Sc<sub>2</sub>TeS<sub>2</sub> (No. 71) by DFT-r2SCAN -> lattice thermal conductivity along a at 300 K by the Boltzmann equation in r2SCAN 7.35 W/(m K), lattice thermal conductivity along b at 300 K by the Boltzmann equation in r2SCAN 7.51 W/(m K), lattice thermal conductivity along c at 300 K by the Boltzmann equation in r2SCAN 4.93 W/(m K), free path beyond which half of the heat is carried at 300 K by the Boltzmann equation in r2SCAN 26.6 nm, mean lattice thermal conductivity with one isotope of each element at 300 K by the Boltzmann equation in r2SCAN 6.71 W/(m K), share of the heat-carrying phonons' scattering that is by four-phonon collisions at 300 K by the Boltzmann equation in r2SCAN 18.0 %
Rb<sub>4</sub>P<sub>2</sub>Se<sub>9</sub> (No. 15) by r2SCAN+rVV10 -> lattice thermal conductivity along a at 300 K by the Boltzmann equation in r2SCAN 0.37 W/(m K), lattice thermal conductivity along b at 300 K by the Boltzmann equation in r2SCAN 0.29 W/(m K), lattice thermal conductivity along c at 300 K by the Boltzmann equation in r2SCAN 0.32 W/(m K), free path beyond which half of the heat is carried at 300 K by the Boltzmann equation in r2SCAN 4.8 nm, mean lattice thermal conductivity with one isotope of each element at 300 K by the Boltzmann equation in r2SCAN 0.33 W/(m K), share of the heat-carrying phonons' scattering that is by four-phonon collisions at 300 K by the Boltzmann equation in r2SCAN 21.2 %
Tb<sub>2</sub>Hf<sub>2</sub>O<sub>5</sub>Se<sub>2</sub> (No. 139) by DFT-r2SCAN -> lattice thermal conductivity along a at 300 K by the Boltzmann equation in r2SCAN 6.70 W/(m K), lattice thermal conductivity along b at 300 K by the Boltzmann equation in r2SCAN 6.70 W/(m K), lattice thermal conductivity along c at 300 K by the Boltzmann equation in r2SCAN 2.73 W/(m K), free path beyond which half of the heat is carried at 300 K by the Boltzmann equation in r2SCAN 33.6 nm, mean lattice thermal conductivity with one isotope of each element at 300 K by the Boltzmann equation in r2SCAN 5.41 W/(m K), share of the heat-carrying phonons' scattering that is by four-phonon collisions at 300 K by the Boltzmann equation in r2SCAN 8.2 %
monoclinic Y<sub>2</sub>MoO<sub>6</sub> by DFT-r2SCAN -> lattice thermal conductivity along a at 300 K by the Boltzmann equation in r2SCAN 2.81 W/(m K), lattice thermal conductivity along b at 300 K by the Boltzmann equation in r2SCAN 2.54 W/(m K), lattice thermal conductivity along c at 300 K by the Boltzmann equation in r2SCAN 3.46 W/(m K), free path beyond which half of the heat is carried at 300 K by the Boltzmann equation in r2SCAN 20.3 nm, mean lattice thermal conductivity with one isotope of each element at 300 K by the Boltzmann equation in r2SCAN 3.01 W/(m K), share of the heat-carrying phonons' scattering that is by four-phonon collisions at 300 K by the Boltzmann equation in r2SCAN 5.3 %
Mn<sub>2</sub>InCr<sub>3</sub>Se<sub>8</sub> (No. 166) by DFT-r2SCAN (remark: without scattering by spins) -> lattice thermal conductivity along a at 300 K by the Boltzmann equation in r2SCAN 6.67 W/(m K), lattice thermal conductivity along b at 300 K by the Boltzmann equation in r2SCAN 6.67 W/(m K), lattice thermal conductivity along c at 300 K by the Boltzmann equation in r2SCAN 6.64 W/(m K), mean lattice thermal conductivity with one isotope of each element at 300 K by the Boltzmann equation in r2SCAN 6.77 W/(m K), lattice thermal conductivity in its best direction at 300 K by the Boltzmann equation in r2SCAN 6.67 W/(m K)
CuMg<sub>2</sub>InS<sub>4</sub> (No. 121) by DFT-r2SCAN -> lattice thermal conductivity along a at 300 K by the Boltzmann equation in r2SCAN 8.99 W/(m K), lattice thermal conductivity along b at 300 K by the Boltzmann equation in r2SCAN 8.99 W/(m K), lattice thermal conductivity along c at 300 K by the Boltzmann equation in r2SCAN 6.73 W/(m K), free path beyond which half of the heat is carried at 300 K by the Boltzmann equation in r2SCAN 123.4 nm, mean lattice thermal conductivity with one isotope of each element at 300 K by the Boltzmann equation in r2SCAN 8.30 W/(m K), share of the heat-carrying phonons' scattering that is by four-phonon collisions at 300 K by the Boltzmann equation in r2SCAN 15.7 %
Rb<sub>2</sub>SiAs<sub>2</sub> (No. 72) by DFT-r2SCAN -> lattice thermal conductivity along a at 300 K by the Boltzmann equation in r2SCAN 0.81 W/(m K), lattice thermal conductivity along b at 300 K by the Boltzmann equation in r2SCAN 0.67 W/(m K), lattice thermal conductivity along c at 300 K by the Boltzmann equation in r2SCAN 2.47 W/(m K), free path beyond which half of the heat is carried at 300 K by the Boltzmann equation in r2SCAN 16.5 nm, mean lattice thermal conductivity with one isotope of each element at 300 K by the Boltzmann equation in r2SCAN 1.33 W/(m K), share of the heat-carrying phonons' scattering that is by four-phonon collisions at 300 K by the Boltzmann equation in r2SCAN 10.1 %
ordered SrSe<sub>0.25</sub>S<sub>0.75</sub> (No. 12) by r2SCAN+rVV10 -> lattice thermal conductivity along a at 300 K by the Boltzmann equation in r2SCAN 7.55 W/(m K), lattice thermal conductivity along b at 300 K by the Boltzmann equation in r2SCAN 8.11 W/(m K), lattice thermal conductivity along c at 300 K by the Boltzmann equation in r2SCAN 6.76 W/(m K), free path beyond which half of the heat is carried at 300 K by the Boltzmann equation in r2SCAN 45.0 nm, mean lattice thermal conductivity with one isotope of each element at 300 K by the Boltzmann equation in r2SCAN 7.56 W/(m K), share of the heat-carrying phonons' scattering that is by four-phonon collisions at 300 K by the Boltzmann equation in r2SCAN 7.1 %
chalcopyrite-ordered GaSb<sub>0.5</sub>As<sub>0.5</sub> by r2SCAN+rVV10 -> lattice thermal conductivity along a at 300 K by the Boltzmann equation in r2SCAN 22.67 W/(m K), lattice thermal conductivity along b at 300 K by the Boltzmann equation in r2SCAN 22.67 W/(m K), lattice thermal conductivity along c at 300 K by the Boltzmann equation in r2SCAN 19.90 W/(m K), free path beyond which half of the heat is carried at 300 K by the Boltzmann equation in r2SCAN 184.2 nm, mean lattice thermal conductivity with one isotope of each element at 300 K by the Boltzmann equation in r2SCAN 22.12 W/(m K), share of the heat-carrying phonons' scattering that is by four-phonon collisions at 300 K by the Boltzmann equation in r2SCAN 10.2 %
CsPrCdTe<sub>3</sub> (No. 63) by DFT-r2SCAN -> lattice thermal conductivity along a at 300 K by the Boltzmann equation in r2SCAN 1.04 W/(m K), lattice thermal conductivity along b at 300 K by the Boltzmann equation in r2SCAN 0.27 W/(m K), lattice thermal conductivity along c at 300 K by the Boltzmann equation in r2SCAN 0.64 W/(m K), free path beyond which half of the heat is carried at 300 K by the Boltzmann equation in r2SCAN 9.4 nm, mean lattice thermal conductivity with one isotope of each element at 300 K by the Boltzmann equation in r2SCAN 0.65 W/(m K), share of the heat-carrying phonons' scattering that is by four-phonon collisions at 300 K by the Boltzmann equation in r2SCAN 17.2 %
Y<sub>2</sub>O<sub>2</sub>(O<sub>2</sub>) (No. 12) by DFT-r2SCAN -> lattice thermal conductivity along a at 300 K by the Boltzmann equation in r2SCAN 18.05 W/(m K), lattice thermal conductivity along b at 300 K by the Boltzmann equation in r2SCAN 18.29 W/(m K), lattice thermal conductivity along c at 300 K by the Boltzmann equation in r2SCAN 15.83 W/(m K), free path beyond which half of the heat is carried at 300 K by the Boltzmann equation in r2SCAN 42.2 nm, mean lattice thermal conductivity with one isotope of each element at 300 K by the Boltzmann equation in r2SCAN 17.49 W/(m K), share of the heat-carrying phonons' scattering that is by four-phonon collisions at 300 K by the Boltzmann equation in r2SCAN 3.6 %
orthorhombic BaH<sub>2</sub> by DFT-r2SCAN -> lattice thermal conductivity along a at 300 K by the Boltzmann equation in r2SCAN 5.18 W/(m K), lattice thermal conductivity along b at 300 K by the Boltzmann equation in r2SCAN 5.78 W/(m K), lattice thermal conductivity along c at 300 K by the Boltzmann equation in r2SCAN 5.39 W/(m K), free path beyond which half of the heat is carried at 300 K by the Boltzmann equation in r2SCAN 22.6 nm, mean lattice thermal conductivity with one isotope of each element at 300 K by the Boltzmann equation in r2SCAN 5.51 W/(m K), share of the heat-carrying phonons' scattering that is by four-phonon collisions at 300 K by the Boltzmann equation in r2SCAN 7.0 %
ordered Sc<sub>0.25</sub>Ga<sub>0.75</sub>N (No. 8) by DFT-r2SCAN -> lattice thermal conductivity along a at 300 K by the Boltzmann equation in r2SCAN 60.90 W/(m K), lattice thermal conductivity along b at 300 K by the Boltzmann equation in r2SCAN 81.44 W/(m K), lattice thermal conductivity along c at 300 K by the Boltzmann equation in r2SCAN 58.18 W/(m K), free path beyond which half of the heat is carried at 300 K by the Boltzmann equation in r2SCAN 157.8 nm, mean lattice thermal conductivity with one isotope of each element at 300 K by the Boltzmann equation in r2SCAN 69.72 W/(m K), share of the heat-carrying phonons' scattering that is by four-phonon collisions at 300 K by the Boltzmann equation in r2SCAN 3.0 %
Bi<sub>2</sub>GeO<sub>5</sub> (No. 36) by DFT-r2SCAN -> lattice thermal conductivity along a at 300 K by the Boltzmann equation in r2SCAN 1.10 W/(m K), lattice thermal conductivity along b at 300 K by the Boltzmann equation in r2SCAN 1.48 W/(m K), lattice thermal conductivity along c at 300 K by the Boltzmann equation in r2SCAN 1.91 W/(m K), free path beyond which half of the heat is carried at 300 K by the Boltzmann equation in r2SCAN 6.5 nm, mean lattice thermal conductivity with one isotope of each element at 300 K by the Boltzmann equation in r2SCAN 1.50 W/(m K), share of the heat-carrying phonons' scattering that is by four-phonon collisions at 300 K by the Boltzmann equation in r2SCAN 18.5 %
ZnAs (Pbca) by DFT-r2SCAN -> lattice thermal conductivity along a at 300 K by the Boltzmann equation in r2SCAN 2.87 W/(m K), lattice thermal conductivity along b at 300 K by the Boltzmann equation in r2SCAN 3.56 W/(m K), lattice thermal conductivity along c at 300 K by the Boltzmann equation in r2SCAN 3.47 W/(m K), free path beyond which half of the heat is carried at 300 K by the Boltzmann equation in r2SCAN 88.0 nm, mean lattice thermal conductivity with one isotope of each element at 300 K by the Boltzmann equation in r2SCAN 3.32 W/(m K), share of the heat-carrying phonons' scattering that is by four-phonon collisions at 300 K by the Boltzmann equation in r2SCAN 8.3 %; vs observed: thermal conductivity = 2 W/(m K) (295 K, total conductivity measured at 2-400 K)
ordered Sn<sub>0.5</sub>Ge<sub>0.5</sub>O<sub>2</sub> (No. 65) by DFT-r2SCAN -> lattice thermal conductivity along a at 300 K by the Boltzmann equation in r2SCAN 35.41 W/(m K), lattice thermal conductivity along b at 300 K by the Boltzmann equation in r2SCAN 25.78 W/(m K), lattice thermal conductivity along c at 300 K by the Boltzmann equation in r2SCAN 38.52 W/(m K), free path beyond which half of the heat is carried at 300 K by the Boltzmann equation in r2SCAN 67.5 nm, mean lattice thermal conductivity with one isotope of each element at 300 K by the Boltzmann equation in r2SCAN 34.54 W/(m K), share of the heat-carrying phonons' scattering that is by four-phonon collisions at 300 K by the Boltzmann equation in r2SCAN 4.0 %